Calculated properties

YIn4 (Imma)
functional: DFT (r2SCAN)
atomic volume: 25 Å³/atom

C10H12N2O4S (P-1)
functional: r²SCAN+rVV10
atomic volume: 9 Å³/atom

BaLaCuTe3 (Pnma)
functional: r²SCAN+rVV10
atomic volume: 33 Å³/atom
lab value: volume = 32.60 Å³/atom (diffraction)

orthorhombic LiBF₄·H₂O (Pnna)
functional: DFT (r2SCAN)
atomic volume: 9 Å³/atom

KLiSbBr6 (P312)
functional: r²SCAN+rVV10
atomic volume: 33 Å³/atom

cubic Fe₄PtTi (F-43m)
functional: DFT (r2SCAN)
atomic volume: 13 Å³/atom

orthorhombic P₆PrSi₂ (Cmc2₁)
functional: DFT (r2SCAN)
atomic volume: 21 Å³/atom

orthorhombic B₇FeHo₃ (Cmcm)
functional: DFT (r2SCAN)
atomic volume: 11 Å³/atom

CaLa2Au2 (P4/mbm)
functional: DFT (r2SCAN)
atomic volume: 29 Å³/atom

monoclinic CoPtRh (C2/m)
functional: DFT (r2SCAN)
atomic volume: 14 Å³/atom

monoclinic C₁₆H₁₄S₄ (P2₁/c)
functional: r²SCAN+rVV10
atomic volume: 11 Å³/atom

monoclinic C₁₆H₁₈Br₂Sn (P2₁)
functional: r²SCAN+rVV10
atomic volume: 11 Å³/atom